Computed values

PbSn$_4$HgSe$_6$ (P2/m), biaxial ε$_∥$ = +1%, (010) plane by MACE-MPA-0 (machine-learned potential) -> volume 27.6 Å³ per atom
MnNi$_2$Bi$_3$S$_6$ (C2/m) by HSE06 hybrid DFT (remark: doubtful) -> volume 21.2 Å³ per atom
RuPtPdCu (F$\bar{4}$3m) by GGA-PBEsol -> volume 14.0 Å³ per atom
Ta3Cr5 (Cmmm) by PET-OMat-S (machine-learned potential) -> volume 14.1 Å³ per atom
C$_{13}$H$_{11}$Br$_2$N$_2$Sb (Cm) by GGA-PBEsol -> volume 13.2 Å³ per atom; vs experiment: volume = 12.23 Å³/atom (120 K, diffraction)
ordered Sn$_{0.5}$Si$_3$Ge$_{2.5}$C (R3m) by GGA-PBEsol -> volume 18.8 Å³ per atom
K2PbSnGeSe4 (Cm) by GGA-PBEsol -> volume 28.6 Å³ per atom
InGaMgO4 (R3m), -1.6% biaxial strain in the (0001) plane by PET-OMAD-S+D3(BJ) (machine-learned potential) -> volume 11.3 Å³ per atom
La$_4$Zn$_2$Mg (R$\bar{3}$m) by SG4 -> volume 28.1 Å³ per atom
Sr$_3$Pb$_3$N$_2$Bi$_2$ (P$\bar{3}$m1), under an applied pressure of 3 GPa by mBEEF -> volume 26.2 Å³ per atom
SrZn$_4$Sn (F$\bar{4}$3m) by r2SCAN meta-GGA -> volume 20.5 Å³ per atom
Ni8As2P (C2/m), -0.8% biaxial strain in the (001) plane by GGA-PBEsol -> volume 11.2 Å³ per atom
Hg$_4$P$_6$N$_{12}$S (I$\bar{4}$3m) by GGA-PBEsol -> volume 13.5 Å³ per atom
Nb$_2$AlC MAX phase (P6$_3$/mmc), uniaxially strained by +1.2% along [11$\bar{2}$0] by PET-MAD-S 1.6 (machine-learned potential) -> volume 14.6 Å³ per atom
CoPd$_5$C$_2$ (C2) by r2SCAN meta-GGA -> volume 12.5 Å³ per atom
PbCu$_3$O$_2$Se$_2$ (Fmm2) by SevenNet-l3i5 (machine-learned potential) -> volume 19.4 Å³ per atom